First-principles data

| compound | symmetry | measured | method | remark | result |
|---|---|---|---|---|---|
| TbN | Fm-3m | formation enthalpy = -350 kJ/mol, or -1.8 eV/atom (powder, 298 K, oxide melt solution calorimetry) | revTPSS | - | formation energy -1.75 eV/atom |
| Lu | P63/mmc | volume = 29.69 Å³/atom (diffraction) | MS2 | - | volume 28.0 Å³/atom |
| orthorhombic caesium thiocyanate (CsSCN) | Pnma | - | rev-vdW-DF2 | - | elastic constant C33 30.6 GPa; elastic constant C44 2.7 GPa; elastic constant C66 3.7 GPa |
| B1 silver monochloride | - | bulk modulus = 44 GPa (adiabatic) | r²SCAN0 | - | bulk modulus 48 GPa |
| tetragonal MnNa2Ge2Se6 | I4/mcm | - | MS2 | in its own antiferromagnetic order | magnetic moment 0.00 μB/atom |
| chalcopyrite CuGaTe2 | I-42d | formation enthalpy = -168.2 kJ/mol | BEEF-vdW | - | formation energy -0.28 eV/atom |
| Heusler GaTiNi2 | - | - | r²SCAN+D3 | - | magnetic moment 0.00 μB/atom |
| copper (Cu) | - | shear modulus = 48 GPa (fcc), Young's modulus = 120 GPa (293 K, soft), Poisson's ratio = 0.35 (fcc), C11 = 169 GPa, C12 = 121 GPa (fcc, single crystal) | revTPSS | - | isotropic shear modulus 65.5 GPa; isotropic Young's modulus 175 GPa; isotropic Poisson's ratio 0.334; elastic constant C11 219 GPa; elastic constant C12 153 GPa; elastic constant C13 153 GPa |